r2SCAN+rVV10 predicts that 1T-zirconium disulfide (P3̄m1) has a volume of 22.8 A^3/atom.
r²SCAN gives B₄N₃As (P3m1) a volume of 7.6 A^3/atom.
LDA predicts that CsNaSe (P4/nmm) has a volume of 30.6 A^3/atom. Measurements on CsNaSe (P4/nmm) find a volume of 33.56 Å³/atom (diffraction).
r²SCAN gives Be₄Se₃O (P4̄3m) (+2% strain applied along the [110] axis) a volume of 14.3 A^3/atom.
PBEsol gives Ca2Pt5AuAl4 (Cmmm) (-0.75% uniaxial strain along [001]) a volume of 17.6 A^3/atom.
PET-MAD-S 1.6 (machine-learned potential) gives HfZrZnIn (I4/mmm) a volume of 19.8 A^3/atom.
vdW-DF predicts that Cs₃KS₂ (P4̄m2) has a volume of 43.0 A^3/atom.
PET-OMAD-S (machine-learned potential) gives BaMgAl (I4/mmm) (-1% uniaxial strain along [110]) a volume of 30.6 A^3/atom.
r²SCAN gives Cs₅CuO₂Te (P4/mmm) (0.5 GPa) a volume of 36.9 A^3/atom.
WC predicts that Cs2PdTe2 (Immm) has a volume of 37.0 A^3/atom.
WC predicts that Ag2ScPd2 (C2/m) has a volume of 16.4 A^3/atom.
PBEsol gives NaLi₃Zr₂Se₆ (C2) a volume of 20.9 A^3/atom.